Simulation summary

crystal & space group & system & functional & volume [Å³/atom] & lab value \\
\hline
trigonal ordered Hg₀.₅Zn₀.₅Se & P3m1 & (10-10) biaxial strain, ε = +0.8% & DFT (PBE) & 27 & - \\
TaMoCo3Ni3 & Pm & -1.5% biaxial strain in the (001) plane & DFT (PBEsol) & 11 & - \\
LaB6 & Pm-3m & - & PBE+D3(BJ) & 10 & volume 10.26 Å³/atom (diffraction) \\
trigonal Sn₂InAu & P-3m1 & - & PET-OMat-S (machine-learned potential) & 29 & - \\
orthorhombic TiSe & Pnma & +0.8% [100] uniaxial strain & DFT (PBEsol) & 17 & unstrained TiSe (Pnma): volume 17.56 Å³/atom (diffraction) \\
SnF4 & I4/mmm & -1.6% biaxial strain in the (001) plane & DFT-LDA & 12 & unstrained SnF4 (I4/mmm): volume 13.01 Å³/atom (diffraction) \\
AgAu2Sn & F-43m & - & DFT (PBE) & 20 & - \\
rhombohedral Al₂Y₂ScN₅ & R3m & - & DFT (PBE) & 14 & - \\